[PBE+D4] AlIn7Ga4Te2Se10, isolated sheet (remark: doubtful: it includes the strain energy of another functional's geometry): formation enthalpy = -0.38 eV/atom
[DFT (PBEsol)] ordered W0.5Mo0.5Si2(100) slab in #12, 11.7 Å film: work function = 4.52 eV
[DFT (PBEsol)] cobalt (Co) in #227, Ag_Co center (16-fold site), 1 in 24: substitutional energy = 0.68 eV
[DFT (PBEsol)] B2Te5 in #87, Sb_Te center (4-fold site), 1 in 20 (remark: doubtful: the moment doesn't fit the electron count, so bands are partly filled on this k-mesh): total spin moment ms of the cell = 0.820 Bohr magnetons, maximum local spin moment = 0.523 Bohr magnetons
[DFT (PBE)] alpha-NaAlO2 in R-3m, neutral Na-on-Al antisite, under +1.2% of biaxial strain in the (0001) plane (on the ordered crystal's own axes), 28-atom cell, from the pure elements: defect formation energy = 8.06 eV
[DFT (PBE)] infinite-layer CaCuO2, Cu_Ca (q = 0) center, 32-atom cell, from the pure elements (remark: doubtful: it includes the strain energy of another functional's geometry): defect formation energy = 6.54 eV
[r2SCAN+D3(BJ)] InAl2N3 (indium aluminum nitride) in #8 (remark: doubtful: it includes the strain energy of another functional's geometry): formation enthalpy = -1.09 eV/atom
[r2SCAN meta-GGA] Mn2PtNi5 intermetallic in #123, Cu_Ni center (next to 4 Mn and 8 Ni), 5% Cu: lattice constant a = 3.649 Å, unit-cell parameter c = 7.172 Å, mean dopant-site bond length (CN = 12) = 2.542 Å, change in average atomic volume = 0.319 %
[RPBE] ordered Ge0.25Si0.75O2 in #65, Va_O (q = 0) center (site 2 of 3), 24-atom cell, from the pure elements (remark: doubtful: it includes the strain energy of another functional's geometry): defect formation energy = 4.38 eV
[MACE-MPA-0 (machine-learned potential)] ordered Sc0.5Al0.5N in #115, Va_Al (q = 0) center, 32-atom cell, from the pure elements: defect formation energy = 6.68 eV
[DFT (PBEsol)] RuCuAl intermetallic in #216, (110) face, 4.0 Å film: specific surface energy = 1.45 J m⁻²
[PBE0@PBE] ordered AsSbBr2.5Cl0.5I3, isolated sheet (remark: doubtful): E_vac − E_CBM = 3.32 eV
[r2SCAN meta-GGA] Mg3Ni18Pt2B6 (magnesium nickel platinum boride) in #42, middle pair (remark: doubtful): D(E) averaged from about 0.4 eV below to about 0.4 eV above EF = 0.680 states/eV per atom
[DFT (PBE)] SrZn2N2 in P-3m1, (11-20) surface, 5.4 Å film: valence band maximum below the vacuum level = 3.42 eV
[MS2] cubic SrTiO3 in Pm-3m: cell volume per atom = 12.0 Å^3/atom [measured: volume 11.91 Å³/atom (diffraction)]
[DFT (PBEsol)] SnGe2S5O in #1: formation enthalpy = -0.48 eV/atom